Calculated properties

At the r²SCAN+rVV10 level, Ta<sub>5</sub>S<sub>8</sub> (space group No. 10) (without spin polarization) shows a volume of 17.9 Å³ per atom. According to r²SCAN+U, Tl<sub>2</sub>CuCoCl<sub>6</sub> (space group No. 36) has a density of 5.22 g/cm³ and an energy above competing phases of 34 meV/atom. At the GGA-PBEsol level, PaN<sub>2</sub> (space group No. 70) shows a net moment of 0.00 μB per atom. According to r²SCAN+U+rVV10, Cs<sub>2</sub>MnBr<sub>5</sub> (space group No. 107) has a net moment of 0.50 μB per atom. At the r²SCAN+U level, Sr2VO4 (space group P21/c) (remark: the magnetic order is undecided) shows a largest atomic moment of 0.69 μB, a magnetisation of 0.00 T and a lead of parallel spins over the best other order of 0.0 meV per magnetic atom. At the r²SCAN+rVV10 level, Heusler Rh<sub>2</sub>MnGe (space group No. 225) shows a net moment of 1.25 μB per atom. Experimentally, it has a saturation moment per atom of 1.155 μB (saturation magnetisation). At the HSE level, α-SnTe shows a computed least direct gap of 0.49 eV. When SnTe (NaCl type, Fm-3m) is measured, the band gap is 0.18 eV (at L). At the r²SCAN+rVV10 level, AlSCl (space group No. 29) shows an energy of formation of -1.51 eV per atom. At the HSE level, Li2SmErTe4 (space group R-3m) (remark: 4f levels left out) shows a computed least direct gap of 2.28 eV. According to r²SCAN+U+rVV10, V3Cl5F (space group P-1) has an energy of formation of -1.77 eV per atom. According to r²SCAN+rVV10, HoOCl (space group No. 166) has a volume of 18.8 Å³ per atom. As measured, HoOCl (P4/nmm) has a volume of 16.68 Å³/atom (diffraction). At the PBEsol+DMFT at 600 K with U = 6.8 eV and a fixed double counting, paramagnetic level, Co2IrPd2 (space group I4/mmm) (u: 6.8, double counting: fixed, kelvin: 600) shows a paramagnet's gap by DMFT of 0.0 eV, a mass enhancement by DMFT of 2.1, an electronic heat capacity coefficient γ by DMFT, per formula unit of 44.9 mJ/(mol K²), a paramagnet's largest lasting local moment along one axis by DMFT of 1.0 μB and a largest instantaneous local moment along one axis by DMFT of 1.72 μB. At the r²SCAN level, NaAu5 (space group P6/mmm) shows a net moment of 0.00 μB per atom. At the r²SCAN level, VO<sub>2</sub> (space group No. 60) shows an energy of formation of -2.65 eV per atom. In experiments on V2O4 (lenoblite), the formation enthalpy is -1435 kJ/mol (298 K). At the r²SCAN+U level, CoNbO<sub>4</sub> (space group No. 113) shows a density of 5.83 g/cm³ and an energy above competing phases of 65 meV/atom. According to r²SCAN+U, Co<sub>2</sub>FeBO<sub>6</sub> (space group No. 62) has a net moment of 0.00 μB per atom.